When KBrF4 (I4/mcm) is measured, the highest zone-centre phonon is 530 cm⁻¹ (Raman spectroscopy). With DFT (r2SCAN), we obtain for KBrF4 (#140) (remark: without LO-TO splitting) an ω_max(Γ) of 514 cm^-1. Calculations on Al2CaSrSi2N6 (#1) with DFT (r2SCAN) (remark: without LO-TO splitting) yield an ω_max(Γ) of 964 cm^-1. With r2SCAN+rVV10, we obtain for KPt2Se3 (R-3m) (remark: without LO-TO splitting) an ω_max(Γ) of 228 cm^-1. Calculations on CuBa2F7 (#15) with DFT (r2SCAN) (remark: without LO-TO splitting) yield an ω_max(Γ) of 654 cm^-1.